| crystal | space group | case | measured | functional | remark | highest spin magnetic moment among all atomic sites [Bohr magnetons] |
|---|---|---|---|---|---|---|
| CaGe$_{2}$O$_{5}$ | No. 2 | C substitutional on O (site 4 of 5), 10% C doping | - | GGA-PBEsol | doubtful: two programs disagree under PBEsol | 1.004 |
| CoCrS2Br2 | P21/m | sheet, 2 layers | - | vdW-DF | - | 2.845 |
| Sc$_{2}$V$_{2}$O$_{7}$ | No. 12 | - | - | LDA | - | 1.045 |
| Mg$_{2}$HfO$_{4}$ | No. 227 | N substitutional on O, 12.5% N doping | - | r²SCAN | doubtful | 0.555 |
| FePd$_{8}$ | No. 139 | - | - | HSE | - | 3.844 |
| Fe$_{2}$NiGa (110) surface | No. 216 | film 4.0 angstroms in thickness | - | GGA-PBEsol | - | 2.730 |
| MnPtSe$_{4}$ | No. 12 | two-dimensional crystal, 1L nanosheet | - | r2SCAN+rVV10 | not the ground state | 3.337 |
| VO$_{2}$ | No. 63 | - | - | HSE | - | 1.829 |
| Sr$_{2}$CaWN$_{4}$ | No. 31 | neutral Ca-on-W antisite defect, cell size N$_{atoms}$ = 32 | - | HSE | doubtful: two programs disagree under PBEsol | 0.837 |
| Li2UN2 | P-3m1 | (11-20) surface, 3.4 Å film | - | HSEsol | - | 1.670 |
| double perovskite Bi$_{2}$MnNiO$_{6}$ | No. 14 | - | - | GGA-PBEsol | - | 2.626 |
| Rb$_{2}$MgMnF$_{6}$ | No. 123 | - | - | mBEEF | not the ground state | 4.656 |
| NpSe3 | P21/m | - | - | HSE06+D3(BJ) | - | 3.095 |
| CaMn2As2 | P-3m1 | Te substituting for As, 1 in 12 | - | HSE | doubtful | 4.373 |
| UNI | P4/nmm | - | - | BEEF-vdW | - | 2.004 |
| V$_{2}$Pt$_{3}$S$_{3}$Se$_{7}$ | No. 8 | two-dimensional crystal, 2-layer-thick film | - | rVV10 | - | 1.076 |
| Ni$_{5}$O$_{8}$ | No. 12 | - | - | optB88-vdW | not the ground state; doubtful: the moment doesn't fit the electron count, so bands are partly filled on this k-mesh | 1.305 |
| La2MnNiO6 | P21/c | (010) surface, 5.4 Å film | - | r2SCAN+rVV10 | - | 2.643 |
| M-type LuTaO$_{4}$ | No. 15 | Re substitutional on Lu, 12.5% Re doping | - | r²SCAN | doubtful: the result may have an error that comes from the set-up or the analysis | 1.210 |
| Sr2VInAl2S8 | P-42m | - | - | TASK | - | 2.092 |
| NiAlS$_{2}$ (110) surface | No. 122 | film 5.5 angstroms in thickness | - | HSE | - | 0.976 |
| MnPt$_{3}$O$_{6}$ | No. 65 | - | - | r2SCAN-L | not the ground state | 4.472 |
| BaCo2F6 | P-31m | - | - | r2SCAN+rVV10 | - | 2.696 |
| AuSi$_{15}$C$_{16}$ | No. 8 | - | - | N12 | - | 0.551 |
| LuF$_{3}$ | No. 221 | neutral Cu interstitial, cell size N$_{atoms}$ = 32 | - | GGA-PBEsol | doubtful: two programs disagree under PBEsol | 0.540 |
| HFeO2 | P1 | Co substituting for Fe (site 2 of 2), 1 in 16 | - | HSE | - | 4.201 |
| In15FeP16 | I-43m | - | - | r2SCAN+rVV10 | - | 3.587 |
| CaMgO$_{2}$ | - | thin (010)-oriented layer, thickness ≈ 9 Å, Cu substituted for the outermost Mg | - | HSE | - | 0.705 |
| V$_{2}$TiO$_{5}$ (001) surface | No. 63 | film 4.9 angstroms in thickness | - | HISS | doubtful: the result may have an error that comes from the set-up or the analysis | 1.491 |
| MgV$_{2}$O$_{4}$ | No. 141 | - | ordered moment 0.7 μB (for V, neutron diffraction) | r2SCAN-L | - | 1.695 |
| elpasolite-type K$_{2}$LiFeF$_{6}$ | - | - | - | TASK | - | 4.367 |
| Mg3VO4 | Pm-3m | - | - | r²SCAN | - | 2.558 |